First-principles data

[optB86b-vdW] Ga3InSe4 (space group P3m1), -2.4% uniaxial strain along [11-20]: calculated minimum direct energy gap = 0.667 eV
[DFT (PBEsol)] Zr2ScKO6 (space group Amm2): calculated minimum direct energy gap = 3.752 eV
[PBE+D3(BJ)] MoSeTe (space group P63mc), -0.8% biaxial strain in the (0001) plane: calculated minimum direct energy gap = 1.249 eV
[GLLB-SC] BiCuK2Br6 (space group Fm-3m): calculated minimum direct energy gap = 2.908 eV
[HSE06 hybrid DFT] GeSiO3 (space group R-3): calculated minimum direct energy gap = 4.872 eV
[PBE+D3(BJ)] Se (space group P3121), -1.5% biaxial strain in the (0001) plane: calculated minimum direct energy gap = 0.375 eV; vs experiment: unstrained Se (P3221): smallest direct gap 1.95 eV (at an unstated temperature)
[GW (G₀W₀@PBEsol)] ZnCdS2 (space group R3m): calculated minimum direct energy gap = 2.346 eV
[PBE0] Sn2SeTe (space group Amm2), +3% biaxial strain in the (001) plane (remark: doubtful): calculated minimum direct energy gap = 1.408 eV